Calculated properties

PBE predicts that TaIr2NiSi4 (space group Pm) has a density of 10.71 g/cc, an average nearest-neighbor distance ⟨d_NN⟩ of 2.365 Å, a lattice constant a of 4.781 Å, a b-axis lattice constant of 3.762 Å, a unit cell dimension c of 6.419 Å and a β angle of the conventional unit cell of 98.71 °.
PBEsol gives CrVAs2 (space group P-3m1) an electronic density of states near the Fermi level (within about 0.2 eV) of 0.712 states/eV per atom, an average electron speed at the Fermi level of 2.517 10⁵ m/s, a DOS spin polarization near E_F of 2.26 % and a largest on-site spin moment of 2.284 μB.
r2SCAN gives NaInPI (space group R3m) a hole effective mass m_h* harmonically averaged over directions of 0.345 mₑ.
MACE-MPA-0 (machine-learned potential) predicts that Hf2MoTiO8 (space group Pm) (remark: not the ground state) has a mean atomic volume of 11.3 Å3/atom.
PBE predicts that RbKCd2F6 (space group Fm-3m) (remark: doubtful) has a hole effective mass m_h* harmonically averaged over directions of 0.966 mₑ.
LDA gives PdNi (space group R-3m) (biaxial ε_∥ = -2%, (0001) plane) a mean atomic volume of 12.1 Å3/atom.
PBEsol predicts that Cr2Tl (space group I4/mmm) (biaxial ε_∥ = +1.5%, (001) plane) has an electronic density of states near the Fermi level (within about 0.2 eV) of 0.955 states/eV per atom, an average electron speed at the Fermi level of 2.907 10⁵ m/s, a strain energy per atom of 3.808 meV per atom and a mean in-plane stress σ_∥ (positive = tensile) of 2.831 GPa.
SevenNet-0 (machine-learned potential) gives Ba3Zr2HfO9 (space group P4/mmm) a formation energy from the elements of -3.32 eV atom⁻¹.
GLLB-SC gives GeSiO4 (space group C2221) a hole effective mass m_h* harmonically averaged over directions of 2.559 mₑ.
LDA gives AgCrSeTe (space group R3m) (biaxial ε_∥ = +3%, (0001) plane) a net magnetization of 0.75 μB/atom.
PBEsol predicts that ScInN2 (space group P-6m2) has a mean atomic volume of 13.9 Å3/atom.
PBE predicts that YGaO3 (space group R-3c) (at the lattice parameters of YAlO3) has an electron effective mass m* of 0.59 mₑ.
PBE predicts that Ta3SbSe10 (space group P4mm) has an electronic density of states near the Fermi level (within about 0.4 eV) of 0.408 states/eV per atom.
HSE06@PBE predicts that InGaAlN3 (space group Cc) has a computed E_g (direct) of 2.871 eV.
PBE predicts that CdZn3O4 (space group Cm) (under 12 GPa) has a lattice constant a of 11.96 Å, a b-axis lattice constant of 3.267 Å, a unit cell dimension c of 5.643 Å, a density of 6.264 g/cc, an average nearest-neighbor distance ⟨d_NN⟩ of 1.973 Å and a shortest Zn nearest-neighbour distance of 1.932 Å.
PBE gives In2AlP2As (space group Imm2) (-3% [010] uniaxial strain) a mean atomic volume of 25.1 Å3/atom.
PBEsol gives HfTiSiGe (space group Pmm2) an electronic density of states near the Fermi level (within about 0.2 eV) of 0.527 states/eV per atom.
SevenNet-l3i5 (machine-learned potential) predicts that CoPtNi6 (space group P4/mmm) has a mean atomic volume of 11.5 Å3/atom.
PBEsol predicts that B2NAs (space group P3m1) (at the lattice parameters of B2NP) has an average nearest-neighbor distance ⟨d_NN⟩ of 1.667 Å and an As-site bond length averaged over the 4 nearest neighbours of 1.909 Å.
PBE+U predicts that GdAg3B (space group Pm-3m) (remark: doubtful) has an electronic density of states near the Fermi level (within about 0.2 eV) of 0.411 states/eV per atom and a DOS spin polarization near E_F of 40.41 %.
GFN1-xTB (tight binding) predicts that a 2D sheet of Si3C5 (biaxially strained in plane by +0.8%) has a strain energy per atom of 1.500 meV per atom and a mean in-plane 2D stress (positive = tensile) of 1.757 N/m.
PBE+D3(BJ) predicts that LiAgSe (space group P4/nmm) (biaxial ε_∥ = +2%, (001) plane) has a mean atomic volume of 17.7 Å3/atom.
r2SCAN predicts that V3GeN (space group Cmcm) (under 7.5 GPa) has a maximum distance from Ge to its first-shell neighbors of 2.531 Å and a relative volume variation of -3.346 %.
PET-OMAD-S (machine-learned potential) gives YTe (space group P-6m2) a mean atomic volume of 28.3 Å3/atom. In the lab, YTe (Fm-3m) shows a volume of 28.57 Å³/atom (diffraction).